DFT results

[r²SCAN] In2Al4NP5 in Cm, +1.5% uniaxial strain along [100]: volume = 20 A^3/atom
[MACE-MPA-0 (machine-learned potential)] Ta3AlC2 in P6_3/mmc, +1.5% uniaxial strain along [0001]: E_strain = 2.652 meV atom⁻¹, uniaxial tensile stress (negative in compression) = 4.260 GPa
[PET-OMAD-S (machine-learned potential)] ZrNbSi2 in Pmmm: volume = 16 A^3/atom
[PBEsol] Ru5Rh in P-3m1: density of states N(E) averaged over approximately EF ± 0.4 eV = 0.931 states/eV per atom
[vdW-DF-C09] MgZn3O4 in P3m1, -1.5% biaxial strain in the (10-10) plane: average electron effective mass = 0.20 m_0
[PET-OMat-S (machine-learned potential)] ZrTi2N3 in C2/m, C2/m order: bulk modulus = 247 GPa
[GFN1-xTB (tight binding)] 1T-TiSe2, at 4 GPa (remark: doubtful: it relaxed to a cell whose proportions differ from the given one's by over 8%): density of states N(E) averaged over approximately EF ± 0.2 eV = 0.725 states/eV per atom, mean carrier speed at the Fermi energy = 1.052 10⁵ m/s
[PBE] FePt2Ni in P4/mmm, +2% biaxial strain in the (110) plane (remark: doubtful): mean carrier speed at the Fermi energy = 3.191 10⁵ m/s
[TPSS] CaSi in Fm-3m (remark: doubtful: it includes the strain energy of another functional's geometry): relative energy E_rel (reference: Cmcm structure) = 729.5 meV atom⁻¹
[MACE-MPA-0 (machine-learned potential)] TaTiIr2 in P4/mmm: elastic stiffness coefficient c44 = 87.28 GPa, Poisson's ratio (Voigt–Reuss–Hill average) = 0.344, longitudinal wave speed cL in a polycrystal = 4.874 km s⁻¹, vt (polycrystal) = 2.378 km s⁻¹, Debye temperature ΘD from the average sound velocity = 319.4 K
[PBE] B2 MoW: density of states N(E) averaged over approximately EF ± 0.2 eV = 0.542 states/eV per atom, Hill shear modulus = 134.1 GPa, aggregate Young's modulus Y (VRH) = 347.4 GPa, elastic stiffness coefficient c11 = 491.5 GPa, elastic stiffness coefficient c12 = 179.2 GPa, elastic stiffness coefficient c44 = 121.1 GPa
[MACE-MPA-0 (machine-learned potential)] SnSiS4 in C2 (remark: without LO-TO splitting): ω_max(Γ) = 467 cm^-1
[r²SCAN] Ba2TiPbO6 in Amm2, -1.5% biaxial strain in the (001) plane (remark: doubtful): hole effective mass mh* harmonically averaged over directions = 0.605 m_0
[r²SCAN] FePt in P-6m2 (remark: doubtful: it includes the strain energy of another functional's geometry): formation energy from the elements = -0.2 eV atom⁻¹; vs observed: FePt (P4/mmm): formation enthalpy -45.9 kJ/mol (give or take 0.02)
[r2SCAN+D3(BJ)] YAl3O6 in R3: formation energy from the elements = -3.4 eV atom⁻¹
[PET-OMat-S (machine-learned potential)] TaNb2CN2 in Imm2, +2% biaxial strain in the (010) plane: volume = 12 A^3/atom
[r²SCAN] MoSbF in P-6m2: magnetic moment per atom = 0.3 μB/atom
[GFN1-xTB (tight binding)] SiGe in R3m, +2.4% biaxial strain in the (0001) plane: volume = 24 A^3/atom
[HSEsol] GeSb2Te4, ultrathin sheet: theoretical minimum direct energy gap = 1.094 eV
[PBE] γ-LiAlO2, +0.5% biaxial strain in the (001) plane: hole effective mass mh* harmonically averaged over directions = 2.507 m_0
[WC] BP in P-6m2: density of states N(E) averaged over approximately EF ± 0.2 eV = 0.303 states/eV per atom, mean carrier speed at the Fermi energy = 14.93 10⁵ m/s, ΔE relative to the ZB phase = 1254 meV atom⁻¹
[HSE06@PBE] W3MoS3Se5 in P3m1, -1% uniaxial strain along [11-20]: theoretical minimum direct energy gap = 1.991 eV
[r²SCAN] CuGaAsCl in I2_12_12_1: average electron effective mass = 0.12 m_0
[LDA] HfZrTi2O8 in P2 (remark: doubtful): average electron effective mass = 3.51 m_0
[PBE] TaVSe2Te2 in P-6m2, on the lattice of TaNbSe2Te2: magnetic moment per atom = 0.1 μB/atom
[AM05] rutile TiO2, -0.5% biaxial strain in the (001) plane (remark: without LO-TO splitting): ω_max(Γ) = 798 cm^-1; vs observed: unstrained TiO2 (P42/mnm): highest zone-centre phonon 828 cm⁻¹ (300 K, polarised Raman)
[PW91] TiVO4 in Pc, +1.5% biaxial strain in the (010) plane: density of states N(E) averaged over approximately EF ± 0.4 eV = 0.335 states/eV per atom, highest spin moment of any atom = 0.938 Bohr magnetons
[PBEsol+D3] AlBNAs in P-6m2, +2% uniaxial strain along [11-20]: theoretical band gap = 0.0 eV
[PBEsol] Li2TaNbO6 in R3, -1.5% uniaxial strain along [0001]: theoretical band gap = 3.5 eV
[MACE-MPA-0 (machine-learned potential)] B2 HfCo, at 12 GPa (remark: not the ground state): volume = 15 A^3/atom; vs observed: HfCo (Pm-3m) at ambient pressure: volume 15.84 Å³/atom (diffraction)
[LDA] 1T-PtSe2 in P-3m1: density of states N(E) averaged over approximately EF ± 0.2 eV = 0.248 states/eV per atom
[LDA] CsYHgSe3 in Cmcm, +2% biaxial strain in the (001) plane, other dimensions held: average electron effective mass = 0.20 m_0